DFT results

Q: What does RPBE give for Sr2MgB2O6(100) (C2/m, no. 12) (film thickness 7.9 Å) (remark: doubtful)?
A: The calculated smallest valence-to-conduction band gap at the same k-point is 3.821 eV.
When bulk Sr2MgB2O6 (C2/m) is measured, the optical gap is 7.21 eV (single crystal, UV cut-off edge in transmission).

Q: What does GGA-PBEsol give for a neutral H interstitial in HfTaC2 (R-3m) (28-atom cell, from the pure elements)?
A: The E_form is 1.4 eV.

Q: What does GGA-PBE give for I substituting for Te in trigonal Te (P3121) (under +1.2% of biaxial strain in the (0001) plane, 1 in 27) (remark: doubtful: it includes the strain energy of another functional's geometry)?
A: The substitution energy E_sub is 0.2 eV.

Q: What does r2SCAN meta-GGA give for a sheet of MoSeTe (R3m) (2 layers) (remark: doubtful)?
A: The E_vac − E_CBM is 4.8 eV.

Task: estimate the r2SCAN meta-GGA result for Fe2GeSi(100) (P21, no. 4) (film thickness 4.6 Å).
Answer: workfunction 4.6 eV

Q: What does GGA-PBEsol give for the (001) surface of CrGeTe2 (Pnnm) (6.1 Å film)?
A: The average DOS within approximately ±0.2 eV of the Fermi level is 0.496 states/eV per atom, the spin polarization near the Fermi level is 55.52 % and the maximum local spin moment is 3.717 μ_B.

Task: estimate the GGA-PBEsol result for TiO2(B).
Answer: calculated smallest valence-to-conduction band gap at the same k-point 2.902 eV
Measurements on TiO2 (anatase, I41/amd) find a smallest direct gap of 3.98 eV (experiment quoted from earlier work).

Task: estimate the GGA-PBE result for the (010) surface plane of aluminum tantalum oxide (AlTaO4) (Pbcn, no. 60) (film thickness 5.6 Å).
Answer: E_vac − E_CBM 3.0 eV